rev-vdW-DF2 run on AgGaO₂ (silver gallium oxide) [P4/mmm, tetragonal] finished: volume = 13 Å³/atom; vs measured: AgGaO2 (Pna21): volume = 13.59 Å³/atom (293 K, diffraction)
PET-OMAD-S (machine-learned potential) run on MgZnW2O8 [P2] finished: volume = 11 Å³/atom
PBE+U run on K₂VF₇ [Pmmn, orthorhombic] finished: volume = 16 Å³/atom
DFT-PBE run on AuCu3-type LuGa₃ finished: volume = 19 Å³/atom; vs measured: volume = 18.11 Å³/atom (diffraction)
DFT-r2SCAN run on Pb₂SeTe [R-3m, rhombohedral], +0.5% biaxial strain in the (0001) plane finished: volume = 32 Å³/atom
PET-OMAD-S (machine-learned potential) run on HfZr₃O₈ [P-4m2, tetragonal], +1.6% biaxial strain in the (001) plane finished: volume = 11 Å³/atom
revPBE run on B2 AgSc [Pm-3m, cubic] finished: volume = 21 Å³/atom; vs measured: volume = 19.86 Å³/atom (diffraction)
PET-OMAD-S (machine-learned potential) run on Cu₂TlInSe₄ [I-4, tetragonal] finished: volume = 25 Å³/atom
PET-MAD-S 1.6 (machine-learned potential) run on Sr₂Hg₄CdIn [R-3m, rhombohedral] finished: volume = 26 Å³/atom
DFT-PBE run on Ca₂F₃Cl [R3m, rhombohedral], at 2 GPa finished: volume = 17 Å³/atom
PBE+D3(BJ) run on BiNbBr₈ [C2/m, monoclinic], -1.5% biaxial strain in the (001) plane finished: volume = 32 Å³/atom
DFT-PBE run on HfAgGa2 [P4/mmm], +1.5% biaxial strain in the (001) plane finished: volume = 18 Å³/atom
PBE+U run on Sr₂NdMn₃O₉ [C2/c, monoclinic] finished: volume = 12 Å³/atom
PET-OMAD-S (machine-learned potential) run on K₃Cl₂Br [I4/mmm, tetragonal], +2% uniaxial strain along [110] finished: volume = 33 Å³/atom
SevenNet-l3i5 (machine-learned potential) run on Sc3Ti2N3O4 [I-4m2] finished: volume = 11 Å³/atom
rev-vdW-DF2 run on Pb₄C₃Ge [P3m1, trigonal] finished: volume = 22 Å³/atom
GFN1-xTB (tight binding) run on SnGeSi14 [P-42m] finished: volume = 23 Å³/atom
PET-OMat-S (machine-learned potential) run on Ge₂BiSbTeSe₄ [Cm, monoclinic] finished: volume = 29 Å³/atom
DFT-PBEsol run on ScGa₂AlO₆ [P4/mmm, tetragonal], at 3 GPa finished: volume = 11 Å³/atom
Vashishta (force field) run on 2H-silicon carbide, -1.5% biaxial strain in the (0001) plane finished: volume = 10 Å³/atom; vs measured: unstrained SiC (P63mc): volume = 10.34 Å³/atom (diffraction)
DFT-PBE run on NaLiNb₂S₆ [R3, rhombohedral] finished: volume = 21 Å³/atom
DFT-PBEsol run on ScAlO3 [R3c], at 6 GPa finished: volume = 9 Å³/atom; vs measured: ScAlO3 (Pnma) at ambient pressure: volume = 9.30 Å³/atom (283 K, diffraction)
CHGNet 0.3.0 (machine-learned potential) run on SrSc₂HfO₆ [Imm2, orthorhombic], at 8 GPa finished: volume = 12 Å³/atom
DFT-PBEsol run on SrZn₂Sb₂ [P-3m1, trigonal], +3% uniaxial strain along [11-20] finished: volume = 27 Å³/atom; vs measured: unstrained SrZn2Sb2 (P-3m1): volume = 27.06 Å³/atom (diffraction)
PET-MAD-S 1.6 (machine-learned potential) run on MoO₃ (molybdenum(VI) oxide) [Pna2₁, orthorhombic] finished: volume = 14 Å³/atom; vs measured: MoO3 (Pnma): volume = 12.68 Å³/atom (293 K, diffraction)
SevenNet-0 (machine-learned potential) run on LiYZn₄Ge₄ [P4mm, tetragonal] finished: volume = 19 Å³/atom
rigid-ion Morse (force field) run on Ba₃ZrTi₂O₉ [Amm2, orthorhombic], +3% biaxial strain in the (100) plane finished: volume = 14 Å³/atom
SevenNet-l3i5 (machine-learned potential) run on α-aluminum, at 6 GPa finished: volume = 15 Å³/atom; vs measured: Al (Fm-3m) at ambient pressure: volume = 16.60 Å³/atom (diffraction)
PBE+D3(BJ) run on NbWS₄ [P-6m2, hexagonal] finished: volume = 18 Å³/atom
PET-MAD-S 1.6 (machine-learned potential) run on β-tridymite silica, +1.6% biaxial strain in the (10-10) plane finished: volume = 17 Å³/atom; vs measured: unstrained SiO2 (P63/mmc): volume = 15.23 Å³/atom (diffraction)
PET-OMat-S (machine-learned potential) run on Al₅InSb₆ [P31m, trigonal], -1% biaxial strain in the (0001) plane finished: volume = 31 Å³/atom
DFT-r2SCAN run on Y₃Au₃Sb₄ [I-43d, cubic], +1.2% biaxial strain in the (001) plane finished: volume = 25 Å³/atom; vs measured: unstrained Y3Au3Sb4 (I-43d): volume = 23.66 Å³/atom (diffraction)